Simulation summary

Calculations on cubic PtGeTe (P2_13) with HSE06 yield a cell parameter a of 6.260 Å, a crystal density of 10.71 g/cc, a mean nearest-neighbour (NN) spacing of 2.571 Å and an average distance from Te to its 4 nearest neighbors of 2.670 Å.

With r2SCAN, we obtain for orthorhombic MgPd3 (Pmmn) a cell parameter a of 4.541 Å, a b of 5.638 Å, a c-axis lattice parameter of 4.779 Å, a crystal density of 9.325 g/cc, a mean nearest-neighbour (NN) spacing of 2.760 Å and an average distance from Pd to its 12 nearest neighbors of 2.786 Å.

Calculations on sudovikovite (platinum diselenide) with r2SCAN+D3(BJ) yield a cell parameter a of 3.732 Å, a crystal density of 9.325 g/cc, a mean nearest-neighbour (NN) spacing of 2.514 Å and an average distance from Pt to its 6 nearest neighbors of 2.514 Å. When it is measured, a = 3.728, c = 5.081 Å (1T) and the density is 9.53 g/cm³.

Calculations on rhombohedral Pd3Cu2 (R-3m) with r2SCAN yield a cell parameter a of 2.706 Å, a c-axis lattice parameter of 32.38 Å, a crystal density of 10.83 g/cc, a mean nearest-neighbour (NN) spacing of 2.581 Å and an average distance from Pd to its 12 nearest neighbors of 2.725 Å.

Calculations on tetragonal MnRu2Sb (P4/mmm) with PBEsol yield a cell parameter a of 4.297 Å, a c-axis lattice parameter of 3.187 Å, a crystal density of 10.69 g/cc, a mean nearest-neighbour (NN) spacing of 2.675 Å and an average distance from Mn to its 8 nearest neighbors of 2.675 Å.

Calculations on Rb2TiCl5 (P4/mmm) with r2SCAN yield a cell parameter a of 7.170 Å, a c-axis lattice parameter of 4.805 Å, a crystal density of 2.663 g/cc, a mean nearest-neighbour (NN) spacing of 2.682 Å and an average distance from Rb to its 10 nearest neighbors of 3.513 Å.

Calculations on monoclinic KBiSTe (P2_1/m) with PBEsol yield a cell parameter a of 7.484 Å, a b of 4.305 Å, a c-axis lattice parameter of 8.088 Å, a crystal density of 5.466 g/cc, a mean nearest-neighbour (NN) spacing of 2.976 Å and a β angle of the conventional unit cell of 108.1 degrees.

Calculations on tetragonal LaIr2AsSi (I4mm) with r2SCAN yield a cell parameter a of 4.142 Å, a c-axis lattice parameter of 10.51 Å, a crystal density of 11.54 g/cc, a mean nearest-neighbour (NN) spacing of 2.573 Å and an average distance from Ir to its 4 nearest neighbors of 2.467 Å.

With HSE06, we obtain for wolframite-type magnesium tungstate a cell parameter a of 4.691 Å, a b of 5.685 Å, a c-axis lattice parameter of 4.918 Å, a crystal density of 6.892 g/cc, a mean nearest-neighbour (NN) spacing of 1.865 Å and a β angle of the conventional unit cell of 90.67 degrees. Experiment gives MgWO4 (P2/c) a = 4.689, b = 5.675, c = 4.928 Å (wolframite, powder x-ray diffraction, on the paper's own axes) and a density of 6.89 g/cm³.

Calculations on tetragonal RbBrF (I4/mmm) with HSE06 yield a cell parameter a of 4.087 Å, a c-axis lattice parameter of 19.83 Å, a crystal density of 3.698 g/cc, a mean nearest-neighbour (NN) spacing of 2.543 Å and an average distance from Rb to its 5 nearest neighbors of 2.875 Å.

Calculations on a 2D sheet of silicon phosphide with HSE06+D3 yield a cell parameter a of 3.499 Å, a mean nearest-neighbour (NN) spacing of 2.254 Å and a geometric thickness (center to center of the outermost atoms) of 4.358 Å.

Calculations on hexagonal KInO2 (P6_3/mmc) with HSE06 yield a cell parameter a of 3.309 Å, a c-axis lattice parameter of 12.27 Å, a crystal density of 5.308 g/cc, a mean nearest-neighbour (NN) spacing of 2.345 Å and an average distance from In to its 6 nearest neighbors of 2.220 Å.